DFT results

At the rev-vdW-DF2 level, TaMoSe4 (space group P-6m2) shows an atomic volume of 21.3 Å3/atom.
According to DFT-PBEsol, Pb6C5Ge (space group Pmm2) has a D(E) averaged from about 0.4 eV below to about 0.4 eV above EF of 0.117 states/eV per atom.
According to DFT-r2SCAN, TiCrC2 (space group R-3m) (-3.6% uniaxial deformation along [0001]) has a D(E) averaged from about 0.2 eV below to about 0.2 eV above EF of 0.536 states/eV per atom, an average Fermi velocity of 2.864 10⁵ m/s, a strain energy per atom of 19.84 meV per atom and a σ (uniaxial, tension positive) of -18.84 GPa.
At the GW (G0W0 from PBEsol) level, AlSb (space group F-43m) (+0.8% uniaxial strain along [110]) shows a calculated lowest direct band-gap energy E_dir of 1.963 eV. Measurements on unstrained AlSb (F-43m) find a smallest direct gap of 2.3 eV (300 K).
According to PBE+D2, paraelectric LiNbO3 (space group R-3c) (remark: doubtful) has an electron effective mass m* of 0.59 mₑ.
At the DFT-PBE level, BaCu2SnSe4 (space group Ama2) (-2% biaxial strain in the (001) plane) shows a calculated lowest direct band-gap energy E_dir of 0.419 eV. Experiment gives unstrained BaCu2SnSe4 (Ama2) a band gap of 1.72 eV (powder).
At the MACE-MPA-0 (machine-learned potential) level, CaAl2ZrO6 (space group P4/mmm) shows a lowest zone-center optical phonon frequency (negative if imaginary) of -204.6 cm^-1.
At the DFT-r2SCAN level, Hf4Co7Ge6 (space group Im-3m) shows a D(E) averaged from about 0.4 eV below to about 0.4 eV above EF of 0.396 states/eV per atom.
At the PET-OMat-S (machine-learned potential) level, Co3Cu3Sn2 (space group R3m) shows an atomic volume of 13.7 Å3/atom.
At the rSCAN level, Hf3CN2 (space group C2/m) (C2/m-ordered, unlike-pair fraction 44%) (remark: doubtful: it includes the strain energy of another functional's geometry) shows a configurational energy relative to the ordered C2/m structure containing 50% unlike pairs of -2.087 meV per atom.
According to HSE06@PBE, Ga3B3N5P (space group P-6m2) has a calculated lowest direct band-gap energy E_dir of 0.529 eV.
At the DFT-PBEsol level, Mn2InB2 (space group Cmmm) shows a mass density of 8.031 g/cm^3, a mean nearest-neighbor separation of 2.062 angstrom, a unit-cell parameter a of 2.863 angstrom, a unit-cell parameter b of 12.41 angstrom, a lattice parameter c of 2.866 angstrom and a mean distance between the indium site and the 2 closest atoms of 2.617 angstrom.
At the DFT (LDA) level, Ca4P2O (space group I4/mmm) (+0.75% biaxial strain in the (110) plane) shows a calculated lowest direct band-gap energy E_dir of 1.277 eV.
At the DFT-r2SCAN level, Ge7SeTe6 (space group R3) (-3.6% biaxial strain in the (0001) plane) shows a unit-cell parameter a of 10.57 angstrom, a lattice parameter c of 11.80 angstrom, a mass density of 5.898 g/cm^3, a mean nearest-neighbor separation of 2.695 angstrom, a shortest center-to-vertex distance in the Se coordination polyhedron of 2.572 angstrom and a longest center-to-vertex distance in the Se coordination polyhedron of 2.572 angstrom.
According to r²SCAN+rVV10, ordered WS0.25Se1.75 (space group Cm) (-1.5% uniaxial deformation along [100]) has an atomic volume of 20.2 Å3/atom.
At the DFT-PBEsol level, CaCl2-type CaBr2 (space group Pnnm) (-0.5% uniaxial strain along [010]) shows a unit-cell parameter a of 6.525 angstrom, a unit-cell parameter b of 6.816 angstrom, a lattice parameter c of 4.306 angstrom, a mass density of 3.466 g/cm^3, a mean nearest-neighbor separation of 2.870 angstrom and a shortest center-to-vertex distance in the Ca coordination polyhedron of 2.870 angstrom. Experimentally, CaBr2 (Pnnm) has a = 6.584, b = 6.871, c = 4.342 Å (diffraction, on the paper's own axes). Experimentally, unstrained CaBr2 (Pnnm) has a density of 3.32 g/cm³.
According to DFT-PBEsol, NiMn (space group R-3m) (remark: doubtful) has a D(E) averaged from about 0.2 eV below to about 0.2 eV above EF of 1.649 states/eV per atom and an average Fermi velocity of 2.781 10⁵ m/s.
According to GFN1-xTB (tight binding), ordered In0.5Al0.5P (space group P-4m2) has an atomic volume of 23.7 Å3/atom.
According to MACE-MPA-0 (machine-learned potential), KTiHf2O6 (space group Fm-3m) has a vL (polycrystal) of 6.365 km/s, a vt (polycrystal) of 3.452 km/s and a ΘD (elastic) of 477.8 K.
At the DFT-PBE level, HfZrO4 (space group P21) (-1.6% biaxial strain in the (100) plane) shows a strain energy per atom of 7.950 meV per atom and a direction-averaged in-plane stress σip (positive for tension) of -6.519 GPa.
At the DFT (LDA) level, Li2Ca4ZnCd (space group R-3m) shows a D(E) averaged from about 0.2 eV below to about 0.2 eV above EF of 0.978 states/eV per atom.
According to DFT-PBEsol, Ce3ZrO8 (space group C2/m) (at p = 20 GPa) has an atomic volume of 11.5 Å3/atom.
At the DFT-PBE level, ordered W0.5Mo0.5O3 (space group P4mm) (-1.5% equibiaxial strain in (001), other strain components zero) shows a mean nearest-neighbor separation of 1.808 angstrom, a shortest center-to-vertex distance in the O coordination polyhedron of 1.712 angstrom and a longest center-to-vertex distance in the O coordination polyhedron of 1.892 angstrom.
At the PET-OMat-S (machine-learned potential) level, GaBN2 (space group P3m1) shows a bulk modulus B of 228 GPa.